{"compound": "LiAsO₂", "space_group": "P4mm", "system": "using the LiSbO₂ cell parameters", "method": "PBE+D3", "calculated E_g^dir [eV]": 1.609}
{"compound": "ZnCdSSe", "space_group": "P3m1", "system": "biaxially strained by +1.5% in the (0001) plane, cell otherwise fixed", "method": "HSE06@PBE", "calculated E_g^dir [eV]": 1.618, "measured": "Cd0.5Zn0.5S0.5Se0.5 (wurtzite, P63mc): band gap 2.45 eV (film, 300 K, optical transmission)"}